V₂Ca₂O₇ (C2/m) | PBEsol | static relative permittivity 9.6
MgGeBi₂ (I4̄2d) | PET-OMAD-S (machine-learned potential) (remark: without LO-TO splitting) | highest optical phonon frequency at Γ 225 cm^-1
Ti2CN (I41/amd) | PBEsol | N(E) within ~0.2 eV of EF 0.307 states/eV per atom
Ga₄NP₂Bi (Pmm2) | HSE06 (remark: without LO-TO splitting) | highest optical phonon frequency at Γ 444 cm^-1
Li₂KP (Pmmn) | PET-OMAD-S+D3(BJ) (machine-learned potential) | E_f -0.60 eV/atom
ordered Rb₀.₅Li₀.₅Br (Immm), under 6 GPa | PBEsol | static relative permittivity 5.2
Al₃Ni₂Mn (P4/mmm) | PET-OMat-S (machine-learned potential) | VRH shear modulus G 73.54 GPa | VRH Young's modulus 190.3 GPa | c11 233.7 GPa | c12 104.4 GPa | c13 133.9 GPa | c33 176.1 GPa
AgCd₃Nb₃Ta₃ (Amm2) | HSE06 | N(E) within ~0.4 eV of EF 0.432 states/eV per atom | mixing enthalpy with respect to Amm2 Ta₆Cd₃Ag and Amm2 Nb₆Cd₃Ag 2.024 meV/atom
AuAgLaMg (R3m) | PBEsol (remark: doubtful) | ρλ along the c-axis 19.20 10⁻¹⁶ Ω m²
In₄N₃Sb (R3m) | PET-MAD-S 1.6 (machine-learned potential) | lowest zone-centre optic mode frequency (negative when imaginary) 22.57 cm^-1
AsP₃O₄F₄ (P1) | rVV10 (remark: without LO-TO splitting) | highest optical phonon frequency at Γ 856 cm^-1
Tl2SbBi (I-42d) | mBEEF | calculated band-gap energy 0.00 eV
LaGeN₂F (Cmcm), -1.6% [100] uniaxial strain | PBEsol | lowest zone-centre optic mode frequency (negative when imaginary) -34.36 cm^-1
InGa₂As₃ (P3m1) | PBEsol (remark: without LO-TO splitting) | highest optical phonon frequency at Γ 254 cm^-1
SnSi3 (P2/m) | PET-OMAD-S (machine-learned potential) | average volume per atom 23.2 Å^3/atom
CsBe4P3 (P4/mmm) | HSE06 | calculated lowest direct bandgap 1.524 eV
LiPt₂Y (I4/mmm) | PET-OMAD-S (machine-learned potential) | average volume per atom 17.0 Å^3/atom
In5As2Sb3 (Imm2), -1.5% biaxial strain in the (001) plane | HSE06 | average volume per atom 31.8 Å^3/atom
Ni₂Co₃Ru (P3m1) | r2SCAN | average volume per atom 11.3 Å^3/atom
SnCuRh₂ (P4/mmm) | PBEsol | E_f -0.26 eV/atom
AuBS₂ (P2₁) | PBEsol (remark: doubtful) | effective mass of electrons 0.69 m₀
CuTi₃ (P4/mmm) | PBEsol | average volume per atom 15.2 Å^3/atom [experiment: volume = 15.53 Å³/atom (diffraction)]
LiS (P-6m2) | PET-OMAD-S (machine-learned potential) | average volume per atom 16.3 Å^3/atom
hexagonal CdS, +2% [0001] uniaxial strain | LDA | calculated lowest direct bandgap 0.828 eV [experiment: unstrained CdS (P63mc): band gap = 2.42 eV]